According to rSCAN, Cr2F5 in C2/c has a total magnetic moment per atom of 1.0 μB/atom.
At the DFT-PBE level, Bi$_3$N$_8$V$_3$ in #6 (-1.6% uniaxial strain parallel to [100]) shows an atomic volume of 17 A^3/atom.
At the PET-OMAD-S (machine-learned potential) level, TiNbN2 in C2/m (+1.6% uniaxial strain along [100], other dimensions held) shows an energy difference ΔE with respect to the unstrained lattice of 3.230 meV/atom and a σ$_{uniaxial}$ (tensile > 0) of 6.443 GPa.
According to HSE06@PBE, Ga$_4$SeTe$_3$ in #156 (biaxially strained by +2.25% in the (0001) plane, cell otherwise fixed) (remark: doubtful: the step to a band edge, which was taken from another method's bands, may not hold here) has a calculated lowest direct band-gap energy E$_{dir}$ of 0.281 eV.
At the DFT-PBE level, Al$_5$As$_7$Ga$_2$ in #5 ((100)-plane biaxial strain: -3%) shows an orientationally averaged effective hole mass (harmonic average) of 0.206 m_0.
According to PET-MAD-S 1.6 (machine-learned potential), AuGaIn$_2$P$_4$ in #25 ((100)-plane biaxial strain: +2.4%) has an energy difference ΔE with respect to the unstrained lattice of 8.818 meV/atom and a mean biaxial stress (tension positive) of 2.588 GPa.
According to GW (G0W0 from PBEsol), Bi$_2$GeSb$_2$Te$_7$ in #156 ((0001)-plane biaxial strain: +3%) (remark: doubtful: the step to a band edge, which was taken from another method's bands, may not hold here) has a calculated bandgap of 0.3 eV.
At the PET-OMAD-S (machine-learned potential) level, CHf$_6$N$_3$ in #6 ((100)-plane biaxial strain: -1.5%) shows an energy difference ΔE with respect to the unstrained lattice of 8.606 meV/atom and a mean biaxial stress (tension positive) of -6.883 GPa.
According to HSEsol, GeO$_4$Si in #65 has a calculated bandgap of 5.1 eV.
According to DFT-PBEsol, Bi$_2$SeTe in #166 has an atomic volume of 29 A^3/atom.
At the GFN1-xTB (tight binding) level, MoSSe in #164 (remark: doubtful: it relaxed to a cell whose proportions differ from the given one's by over 8%) shows a B$_0$ of 47 GPa.
At the DFT-PBE level, AgCuSn$_2$ in #51 shows an electronic density of states near the Fermi level (within about 0.2 eV) of 0.359 states/eV per atom.
According to r²SCAN+rVV10, HfS$_4$Ti in #164 (remark: without LO-TO splitting) has a highest-frequency Γ mode without LO–TO splitting of 366 1/cm.
According to HSE06+D3(BJ), a nanosheet of I$_6$PbSn (in-plane strain: +1.2%, biaxial) has a calculated bandgap of 1.7 eV.
In experiments on unstrained AlBBaF2O3 (P63/m), the volume is 12.12 Å³/atom (diffraction). At the DFT-r2SCAN level, AlBBaF$_2$O$_3$ in #190 (+1.5% uniaxial strain parallel to [0001]) shows an atomic volume of 12 A^3/atom.
At the WC level, CrCoB2 in Amm2 shows an electronic density of states near the Fermi level (within about 0.2 eV) of 0.817 states/eV per atom and an average Fermi velocity of 2.112 10⁵ m/s.
At the DFT-PBE level, L21 Co$_2$FeIn (+2% strain along the [111] axis, no transverse cell relaxation) (remark: doubtful) shows an electronic density of states near the Fermi level (within about 0.2 eV) of 0.376 states/eV per atom and a spin polarization ratio near the Fermi energy of 9.84 %.
According to DFT-PBEsol, Ni$_2$Pd in #71 has a total magnetic moment per atom of 0.6 μB/atom.
According to DFT-PBEsol, AlGaSb$_2$ in #6 (-1.6% uniaxial strain parallel to [010]) has an orientationally averaged effective hole mass (harmonic average) of 0.082 m_0, an energy difference ΔE with respect to the unstrained lattice of 1.966 meV/atom and a σ$_{uniaxial}$ (tensile > 0) of -1.335 GPa.
At the DFT-PBEsol level, Mo$_2$NbTa in #225 shows an elastic Debye temperature θ$_D$ of 365.8 K.
According to TPSS, Br$_3$La$_2$N in #72 (pressurized to 3 GPa) has a calculated lowest direct band-gap energy E$_{dir}$ of 3.152 eV.
At the DFT-PBE level, Cd$_3$S$_5$TeZn$_3$ in #156 (remark: doubtful: the gap is so narrow that the bands may be inverted) shows an orientationally averaged effective hole mass (harmonic average) of 0.236 m_0.
Experimentally, NNb (P63/mmc) has a volume of 10.55 Å³/atom (diffraction). According to PET-MAD-S 1.6 (machine-learned potential), delta′-NNb in #194 has an atomic volume of 11 A^3/atom.
At the PBE0 level, CdSnS2 in R-3m shows a calculated lowest direct band-gap energy E$_{dir}$ of 1.817 eV.
According to SevenNet-0 (machine-learned potential), GaInNSb in #25 (remark: doubtful: it relaxed to a cell whose proportions differ from the given one's by over 8%; without LO-TO splitting) has a highest-frequency Γ mode without LO–TO splitting of 340 1/cm.
According to SCAN, HfIr$_3$ in #221 has an electronic density of states near the Fermi level (within about 0.2 eV) of 0.590 states/eV per atom and an average Fermi velocity of 5.125 10⁵ m/s.
According to PET-OMAD-S (machine-learned potential), Hf$_2$N$_5$Ti$_2$V in #166 has a B$_0$ of 263 GPa.
According to DFT-HSE06, a nanosheet of CdI$_2$ has a calculated bandgap of 3.5 eV.
According to DFT-PBEsol, GePbSSe in #26 (biaxially strained by -1.5% in the (010) plane, cell otherwise fixed) (remark: doubtful) has an average electron effective mass of 0.20 m_0.
At the DFT-PBEsol level, AlAsPTl in #31 shows a crystal density of 5.680 g/cm^3, a mean distance to the closest neighbouring atom of 2.469 Å, a unit-cell edge length a of 4.095 Å, a b-axis lattice constant of 7.173 Å, a cell parameter along the c axis of 6.714 Å and a mean bond length between the Tl site and its 4 nearest neighbours of 2.631 Å.
At the DFT-PBE level, BaSrTi2O6 in R3m (-1.6% biaxial strain in the (0001) plane) shows an energy difference ΔE with respect to the unstrained lattice of 6.986 meV/atom and a mean biaxial stress (tension positive) of -5.293 GPa.
When unstrained Li (P63/mmc) is measured, the volume is 21.34 Å³/atom (78 K, diffraction). According to MEAM (force field), hcp Li in P63/mmc (-2% uniaxial strain along [11-20]) has an atomic volume of 21 A^3/atom.